- Fe3Rh [#187]: DFT-r2SCAN maximum local moment m_max 3.05 Bohr magnetons, saturation magnetization 0.00 T, absolute spin polarisation at the Fermi level 0.00 %, energy of the lowest non-ferromagnetic order relative to the ferromagnetic state -57 meV per magnetic atom [experiment: Fe0.75Rh0.25 (alloy): saturation moment per atom = 2.39 μB (0 K)]
- Co3GaPr3 [#63]: DFT-r2SCAN (remark: 4f moments left out) maximum local moment m_max 1.55 Bohr magnetons, saturation magnetization 0.00 T, absolute spin polarisation at the Fermi level 0.00 %, energy of the lowest non-ferromagnetic order relative to the ferromagnetic state -28 meV per magnetic atom
- FeCo [Fd-3m]: DFT-r2SCAN maximum local moment m_max 2.86 Bohr magnetons, saturation magnetization 2.40 T, absolute spin polarisation at the Fermi level 59 %, energy of the lowest non-ferromagnetic order relative to the ferromagnetic state 269 meV per magnetic atom [experiment: FeCo (Pm-3m): ordered moment = 2.9 μB (for Fe); FeCo (phase not stated): saturation magnetisation = 2.45 T (293 K, Permendur, nominal 50% Co 50% Fe)]
- B1 OTi: DFT-r2SCAN maximum local moment m_max 0.83 Bohr magnetons, saturation magnetization 0.00 T, absolute spin polarisation at the Fermi level 0.00 %, energy of the lowest non-ferromagnetic order relative to the ferromagnetic state -39.4 meV per magnetic atom
- Ba2MnO4 [#139]: DFT-r2SCAN maximum local moment m_max 2.48 Bohr magnetons, saturation magnetization 0.00 T, energy of the lowest non-ferromagnetic order relative to the ferromagnetic state -40 meV per magnetic atom
- η-carbide CMn3W3: DFT-r2SCAN maximum local moment m_max 2.90 Bohr magnetons, saturation magnetization 0.40 T, absolute spin polarisation at the Fermi level 10 %
- MgO5V2 [#63]: r²SCAN+U maximum local moment m_max 0.70 Bohr magnetons, saturation magnetization 0.00 T, energy of the lowest non-ferromagnetic order relative to the ferromagnetic state -3 meV per magnetic atom
- Fe4Pt5 [#139]: DFT-r2SCAN (remark: the magnetic order is undecided) maximum local moment m_max 3.34 Bohr magnetons, saturation magnetization 1.36 T, absolute spin polarisation at the Fermi level 52 %, energy of the lowest non-ferromagnetic order relative to the ferromagnetic state 2 meV per magnetic atom
- GeV5 [#65]: r²SCAN+rVV10 (remark: the magnetic order is undecided) maximum local moment m_max 0.48 Bohr magnetons, saturation magnetization 0.00 T, absolute spin polarisation at the Fermi level 0.00 %, energy of the lowest non-ferromagnetic order relative to the ferromagnetic state -1 meV per magnetic atom
- ScMn3Rh3P4 [P-6m2]: DFT-r2SCAN maximum local moment m_max 3.33 Bohr magnetons, saturation magnetization 0.00 T, absolute spin polarisation at the Fermi level 0.00 %, energy of the lowest non-ferromagnetic order relative to the ferromagnetic state -139 meV per magnetic atom
- AlBa3O [#221]: DFT-r2SCAN maximum local moment m_max 0.33 Bohr magnetons, saturation magnetization 0.05 T, absolute spin polarisation at the Fermi level 42 %, energy of the lowest non-ferromagnetic order relative to the ferromagnetic state 18 meV per magnetic atom
- Fe4Mn5O12 [#2]: r²SCAN+U maximum local moment m_max 3.98 Bohr magnetons, saturation magnetization 0.15 T, energy of the lowest non-ferromagnetic order relative to the ferromagnetic state -130 meV per magnetic atom
- MnPdO4 [P21/c]: r²SCAN+U maximum local moment m_max 2.58 Bohr magnetons, saturation magnetization 0.00 T, energy of the lowest non-ferromagnetic order relative to the ferromagnetic state -9 meV per magnetic atom
- FeO3Rb3 [#12]: DFT-r2SCAN maximum local moment m_max 3.52 Bohr magnetons, saturation magnetization 0.00 T, energy of the lowest non-ferromagnetic order relative to the ferromagnetic state -84 meV per magnetic atom
- Fe2Ni3 [C2/m]: DFT-r2SCAN maximum local moment m_max 3.03 Bohr magnetons, saturation magnetization 1.67 T, absolute spin polarisation at the Fermi level 59 %, energy of the lowest non-ferromagnetic order relative to the ferromagnetic state 88 meV per magnetic atom [experiment: Fe0.4Ni0.6 (alloy, Fm-3m): saturation moment per atom = 1.5 μB (magnetisation)]
- Al3Fe7 [#12]: DFT-r2SCAN maximum local moment m_max 2.69 Bohr magnetons, saturation magnetization 1.62 T, absolute spin polarisation at the Fermi level 11 %, energy of the lowest non-ferromagnetic order relative to the ferromagnetic state 55 meV per magnetic atom
- MoNa3O4 [#31]: r²SCAN+U+rVV10 maximum local moment m_max 0.45 Bohr magnetons, saturation magnetization 0.00 T, energy of the lowest non-ferromagnetic order relative to the ferromagnetic state -5 meV per magnetic atom
- Cu3O14V4Zn [#1]: r²SCAN+U (remark: the magnetic order is undecided) maximum local moment m_max 0.72 Bohr magnetons, saturation magnetization 0.04 T, energy of the lowest non-ferromagnetic order relative to the ferromagnetic state -5 meV per magnetic atom
- Cu6Li5O28P8 [#2]: r²SCAN+U (remark: the magnetic order is undecided) maximum local moment m_max 0.74 Bohr magnetons, saturation magnetization 0.12 T, absolute spin polarisation at the Fermi level 100 %, energy of the lowest non-ferromagnetic order relative to the ferromagnetic state 1 meV per magnetic atom
- Co3Ge2Mn [#164]: DFT-r2SCAN maximum local moment m_max 3.29 Bohr magnetons, saturation magnetization 1.01 T, absolute spin polarisation at the Fermi level 57 %, energy of the lowest non-ferromagnetic order relative to the ferromagnetic state 58 meV per magnetic atom
- CuMn5S8 [F-43m]: DFT-r2SCAN maximum local moment m_max 3.94 Bohr magnetons, saturation magnetization 0.46 T, absolute spin polarisation at the Fermi level 100 %, energy of the lowest non-ferromagnetic order relative to the ferromagnetic state -15 meV per magnetic atom
- bixbyite-type S3Yb2: DFT-r2SCAN (remark: the magnetic order is undecided) maximum local moment m_max 0.74 Bohr magnetons, saturation magnetization 0.09 T, energy of the lowest non-ferromagnetic order relative to the ferromagnetic state -9 meV per magnetic atom
- F6NiPd [#148]: r²SCAN+U maximum local moment m_max 1.73 Bohr magnetons, saturation magnetization 0.25 T, energy of the lowest non-ferromagnetic order relative to the ferromagnetic state 1 meV per magnetic atom [experiment: saturation moment per atom = 0.177 μB (LiSbF6 type, 4.2 K, magnetization vs 1/H)]
- AlFeSi [#70]: DFT-r2SCAN maximum local moment m_max 1.42 Bohr magnetons, saturation magnetization 0.41 T, absolute spin polarisation at the Fermi level 26 %, energy of the lowest non-ferromagnetic order relative to the ferromagnetic state 23 meV per magnetic atom